First-principles data

At the HSE06 level, VW2Se2S2 in P-1 shows a computed band gap of 0.76 eV.
According to r2SCAN, BiTa3S6 in P6_3/mcm, #193 (remark: without spin-orbit coupling) has a computed band gap of 0.09 eV.
According to HSE06, ThRuP8 in P-31c has a computed band gap of 0.93 eV.
According to r2SCAN+rVV10, Ga4As4H4ICl3 in Pm, #6 has a computed band gap of 1.11 eV.
According to HSE06, CsIn(TeO3)BrCl in P2_1/c, #14 has a computed band gap of 4.77 eV.
According to HSE06+D3, CuCdAuSiTe4 in I-4 has a computed band gap of 1.06 eV.
According to r2SCAN+rVV10, CsGa3S5 in P2_1/c, #14 has a computed band gap of 3.33 eV.
According to r2SCAN, Ni2MnS3 in P-3m1 has a computed band gap of 0.43 eV.
According to HSE06, LiZr2RhIrCuSn2 in P3m1 has a computed band gap of 0.00 eV.
At the r2SCAN level, KZnGaSi3As2Se in P3m1 shows a computed band gap of 0.00 eV.
According to evGW0, KNa5(O2)3 in Amm2, #38 has a computed band gap of 6.51 eV.
According to HSE06, ZrAuTl in F-43m, #216 has a computed band gap of 0.53 eV.
At the r2SCAN level, Sc2Zr3Sb3 in P6_3/mcm, #193 shows a computed band gap of 0.00 eV.
According to HSE06, LiBa2Bi in Fm-3m has a computed band gap of 0.00 eV.
At the HSE06 level, Sr3Cd3Sb4 in I-43d, #220 shows a computed band gap of 0.97 eV.
According to HSE06, Ba4Y3AgAl4O15 in P6_3mc, #186 has a computed band gap of 4.71 eV.
At the HSE06+D3 level, LiAgAl2Se4 in I-4 shows a computed band gap of 3.34 eV.
According to HSE06, Cs2Ba4Zn5Sn29 in R3, #146 has a computed band gap of 0.45 eV.
When Ca2V2O7 (P-1) is measured, the band gap is 2.67 eV (powder, UV-visible absorption edge). According to DD-r2SCANH, Ca2V2O7 in Ima2 has a computed band gap of 3.61 eV.
At the DD-r2SCANH level, MgAlB6 in Cmce, #64 shows a computed band gap of 1.09 eV.
According to r2SCAN+U, GaTiSbO6 in P4_2nm, #102 has a computed band gap of 2.33 eV.
According to DD-RSH-CAM with spin-orbit coupling, Rb2TeS2 in Cmc21 has a computed band gap of 2.52 eV.
At the r2SCAN+rVV10 level, TaInAsSe in P3m1 shows a computed band gap of 0.00 eV.
According to r2SCANh, Li5Sc4WIr4AuSn5 in I-4, #82 has a computed band gap of 1.42 eV.
At the HSE06 level, Bi2Se2Cl7 in P4/n shows a computed band gap of 2.17 eV.
At the r2SCAN+rVV10 level, Ca2(O2)F2 in C2/m, #12 shows a computed band gap of 4.22 eV.
At the PBEsol level, ScTe3 in Cmcm, #63 shows a computed band gap of 0.00 eV.
At the r2SCAN+rVV10 level, Tl4BaTe3 in I4/mcm, #140 shows a computed band gap of 0.64 eV.
According to DD-RSH-CAM with spin-orbit coupling, BiAsO3 in Pna21 has a computed band gap of 4.34 eV.
According to HSE06, SrLa2Nb2WO12 in C2/c, #15 has a computed band gap of 5.14 eV.
Measurements on In2S3 (β, I41/amd) find a band gap of 2.0 eV (direct). At the HSE06 level, In2S3 in R-3m shows a computed band gap of 1.66 eV.
At the r2SCAN level, Cs4VSe4 in P-43n shows a computed band gap of 0.48 eV.